Chinese blue (BaCuSi4O10); r²SCAN; upper limit of the phonon spectrum 1292 cm⁻¹
MgZnGeO4 (space group P4122); r²SCAN; upper limit of the phonon spectrum 787 cm⁻¹; highest zone-centre LO frequency 784 cm⁻¹; average phonon wavenumber 389 cm⁻¹; Debye temp. (from avg. phonon frequency) 746 K; largest phonon band gap 116 cm⁻¹; vibrational zero-point energy 72.4 meV atom⁻¹
TbFe2B2 (space group I4/mmm, no. 139); r²SCAN; upper limit of the phonon spectrum 572 cm⁻¹; average phonon wavenumber 309 cm⁻¹; Debye temp. (from avg. phonon frequency) 593 K; largest phonon band gap 22 cm⁻¹; vibrational zero-point energy 57.5 meV atom⁻¹; specific heat at constant volume at 298 K 0.346 J g⁻¹ K⁻¹
tungstenite (WS2) (space group P6_3/mmc, no. 194); r2SCAN+rVV10; upper limit of the phonon spectrum 442 cm⁻¹; average phonon wavenumber 285 cm⁻¹; Debye temp. (from avg. phonon frequency) 546 K; largest phonon band gap 109 cm⁻¹; vibrational zero-point energy 53.0 meV atom⁻¹; specific heat at constant volume at 298 K 0.254 J g⁻¹ K⁻¹ [measured: WS2 (2M (monoclinic, 1T' layers), C2/m): Debye temperature = 206.7 K (powder, calorimetric, heat capacity)]
rutile NbO2; r²SCAN (remark: has imaginary modes; may be too low, without LO-TO splitting); upper limit of the phonon spectrum 653 cm⁻¹
MgTeO4 (space group P2_1/c, no. 14); r²SCAN; upper limit of the phonon spectrum 830 cm⁻¹; highest zone-centre LO frequency 830 cm⁻¹; average phonon wavenumber 415 cm⁻¹; Debye temp. (from avg. phonon frequency) 796 K; largest phonon band gap 0 cm⁻¹; vibrational zero-point energy 77.2 meV atom⁻¹
BaSnP2Se8 (space group P-3); r2SCAN+rVV10; upper limit of the phonon spectrum 463 cm⁻¹; average phonon wavenumber 158 cm⁻¹; Debye temp. (from avg. phonon frequency) 304 K; largest phonon band gap 151 cm⁻¹; vibrational zero-point energy 29.5 meV atom⁻¹; specific heat at constant volume at 298 K 0.293 J g⁻¹ K⁻¹
Rb2Sn2O3 (space group R-3m, no. 166); r²SCAN; upper limit of the phonon spectrum 730 cm⁻¹; highest zone-centre LO frequency 730 cm⁻¹; average phonon wavenumber 204 cm⁻¹; Debye temp. (from avg. phonon frequency) 391 K; largest phonon band gap 234 cm⁻¹; vibrational zero-point energy 37.9 meV atom⁻¹
Mo5B3 (space group I4/mcm, no. 140); r²SCAN; upper limit of the phonon spectrum 630 cm⁻¹; average phonon wavenumber 317 cm⁻¹; Debye temp. (from avg. phonon frequency) 609 K; largest phonon band gap 73 cm⁻¹; vibrational zero-point energy 59.0 meV atom⁻¹; specific heat at constant volume at 298 K 0.314 J g⁻¹ K⁻¹
La2TeF4 (space group R-3m, no. 166); r²SCAN; upper limit of the phonon spectrum 421 cm⁻¹; highest zone-centre LO frequency 421 cm⁻¹; average phonon wavenumber 196 cm⁻¹; Debye temp. (from avg. phonon frequency) 377 K; largest phonon band gap 0 cm⁻¹; vibrational zero-point energy 36.5 meV atom⁻¹
HoAgTe2 (space group P-421m); r2SCAN+rVV10; upper limit of the phonon spectrum 170 cm⁻¹; highest zone-centre LO frequency 169 cm⁻¹; average phonon wavenumber 93 cm⁻¹; Debye temp. (from avg. phonon frequency) 179 K; largest phonon band gap 0 cm⁻¹; vibrational zero-point energy 17.4 meV atom⁻¹
Sr2CuTe2F2 (space group P-4m2); r²SCAN; upper limit of the phonon spectrum 312 cm⁻¹; average phonon wavenumber 151 cm⁻¹; Debye temp. (from avg. phonon frequency) 290 K; largest phonon band gap 23 cm⁻¹; vibrational zero-point energy 28.1 meV atom⁻¹; specific heat at constant volume at 298 K 0.311 J g⁻¹ K⁻¹
Te4O9 (space group R-3, no. 148); r2SCAN+rVV10; upper limit of the phonon spectrum 815 cm⁻¹; highest zone-centre LO frequency 810 cm⁻¹; average phonon wavenumber 360 cm⁻¹; Debye temp. (from avg. phonon frequency) 690 K; largest phonon band gap 65 cm⁻¹; vibrational zero-point energy 66.9 meV atom⁻¹
Cd2OSe (space group Cmc2_1, no. 36); r²SCAN (remark: may be too low, without LO-TO splitting); upper limit of the phonon spectrum 489 cm⁻¹
Pr2Ta2O7Cl2 (space group C2/m, no. 12); r²SCAN; upper limit of the phonon spectrum 919 cm⁻¹; highest zone-centre LO frequency 902 cm⁻¹; average phonon wavenumber 314 cm⁻¹; Debye temp. (from avg. phonon frequency) 603 K; largest phonon band gap 9 cm⁻¹; vibrational zero-point energy 58.4 meV atom⁻¹
Be3Mn4Si3O12Se (space group P-43n, no. 218); r2SCAN+U; upper limit of the phonon spectrum 1023 cm⁻¹; average phonon wavenumber 474 cm⁻¹; Debye temp. (from avg. phonon frequency) 909 K; largest phonon band gap 89 cm⁻¹; vibrational zero-point energy 88.1 meV atom⁻¹; specific heat at constant volume at 298 K 0.624 J g⁻¹ K⁻¹
Cu2InBS4 (space group I-4, no. 82); r²SCAN; upper limit of the phonon spectrum 614 cm⁻¹; highest zone-centre LO frequency 606 cm⁻¹; average phonon wavenumber 259 cm⁻¹; Debye temp. (from avg. phonon frequency) 498 K; largest phonon band gap 166 cm⁻¹; vibrational zero-point energy 48.2 meV atom⁻¹
MgHfWO6 (space group P4_2nm, no. 102); r²SCAN; upper limit of the phonon spectrum 883 cm⁻¹; average phonon wavenumber 379 cm⁻¹; Debye temp. (from avg. phonon frequency) 727 K; largest phonon band gap 67 cm⁻¹; vibrational zero-point energy 70.5 meV atom⁻¹; specific heat at constant volume at 298 K 0.346 J g⁻¹ K⁻¹
NaTiO(PO4) (space group P2_1/c, no. 14); r²SCAN; upper limit of the phonon spectrum 1143 cm⁻¹; highest zone-centre LO frequency 1140 cm⁻¹; average phonon wavenumber 453 cm⁻¹; Debye temp. (from avg. phonon frequency) 869 K; largest phonon band gap 84 cm⁻¹; vibrational zero-point energy 84.2 meV atom⁻¹
double perovskite Ca2NiWO6; r2SCAN+U; upper limit of the phonon spectrum 829 cm⁻¹; average phonon wavenumber 348 cm⁻¹; Debye temp. (from avg. phonon frequency) 667 K; largest phonon band gap 90 cm⁻¹; vibrational zero-point energy 64.7 meV atom⁻¹; specific heat at constant volume at 298 K 0.463 J g⁻¹ K⁻¹
C8H10K2N2Zn (space group C2/c, no. 15); r2SCAN+rVV10; upper limit of the phonon spectrum 3532 cm⁻¹; highest zone-centre LO frequency 3532 cm⁻¹; average phonon wavenumber 949 cm⁻¹; Debye temp. (from avg. phonon frequency) 1820 K; largest phonon band gap 1346 cm⁻¹; vibrational zero-point energy 176.4 meV atom⁻¹
MnAl2AsO8 (space group Cmmm, no. 65); r2SCAN+U (remark: may be too low, without LO-TO splitting); upper limit of the phonon spectrum 807 cm⁻¹
cubic inverse perovskite Ca3GeO; r²SCAN (remark: has imaginary modes; may be too low, without LO-TO splitting); upper limit of the phonon spectrum 436 cm⁻¹
Cs2PtTeO6 (space group P-3m1, no. 164); r²SCAN; upper limit of the phonon spectrum 707 cm⁻¹; highest zone-centre LO frequency 707 cm⁻¹; average phonon wavenumber 323 cm⁻¹; Debye temp. (from avg. phonon frequency) 620 K; largest phonon band gap 40 cm⁻¹; vibrational zero-point energy 60.1 meV atom⁻¹
Nd2WO6 (space group P212121); r²SCAN; upper limit of the phonon spectrum 834 cm⁻¹; highest zone-centre LO frequency 834 cm⁻¹; average phonon wavenumber 341 cm⁻¹; Debye temp. (from avg. phonon frequency) 653 K; largest phonon band gap 66 cm⁻¹; vibrational zero-point energy 63.3 meV atom⁻¹
Mg2OSe (space group Pmmn); r²SCAN; upper limit of the phonon spectrum 617 cm⁻¹; highest zone-centre LO frequency 617 cm⁻¹; average phonon wavenumber 278 cm⁻¹; Debye temp. (from avg. phonon frequency) 534 K; largest phonon band gap 0 cm⁻¹; vibrational zero-point energy 51.8 meV atom⁻¹
Lu2Co(SO4)2(TeO3)2 (space group P-1, no. 2); r2SCAN+U; upper limit of the phonon spectrum 1209 cm⁻¹; highest zone-centre LO frequency 1208 cm⁻¹; average phonon wavenumber 426 cm⁻¹; Debye temp. (from avg. phonon frequency) 817 K; largest phonon band gap 215 cm⁻¹; vibrational zero-point energy 79.2 meV atom⁻¹
thiospinel CoRh2S4 (space group Fd-3m, no. 227); r²SCAN; upper limit of the phonon spectrum 381 cm⁻¹; average phonon wavenumber 252 cm⁻¹; Debye temp. (from avg. phonon frequency) 483 K; largest phonon band gap 14 cm⁻¹; vibrational zero-point energy 46.9 meV atom⁻¹; specific heat at constant volume at 298 K 0.389 J g⁻¹ K⁻¹
ScVO4 (space group Cmcm, no. 63); r²SCAN; upper limit of the phonon spectrum 1016 cm⁻¹; highest zone-centre LO frequency 1016 cm⁻¹; average phonon wavenumber 405 cm⁻¹; Debye temp. (from avg. phonon frequency) 778 K; largest phonon band gap 144 cm⁻¹; vibrational zero-point energy 75.4 meV atom⁻¹
CaLuO(BO3) (space group Pnma, no. 62); r²SCAN; upper limit of the phonon spectrum 1374 cm⁻¹; highest zone-centre LO frequency 1374 cm⁻¹; average phonon wavenumber 447 cm⁻¹; Debye temp. (from avg. phonon frequency) 857 K; largest phonon band gap 257 cm⁻¹; vibrational zero-point energy 83.1 meV atom⁻¹
ScZr3Sb2 (space group I4mm); r²SCAN; upper limit of the phonon spectrum 250 cm⁻¹; average phonon wavenumber 152 cm⁻¹; Debye temp. (from avg. phonon frequency) 291 K; largest phonon band gap 0 cm⁻¹; vibrational zero-point energy 28.2 meV atom⁻¹; specific heat at constant volume at 298 K 0.253 J g⁻¹ K⁻¹
TiNiSi-type LaPtSn; r²SCAN; upper limit of the phonon spectrum 176 cm⁻¹; average phonon wavenumber 100 cm⁻¹; Debye temp. (from avg. phonon frequency) 192 K; largest phonon band gap 10 cm⁻¹; vibrational zero-point energy 18.6 meV atom⁻¹; specific heat at constant volume at 298 K 0.162 J g⁻¹ K⁻¹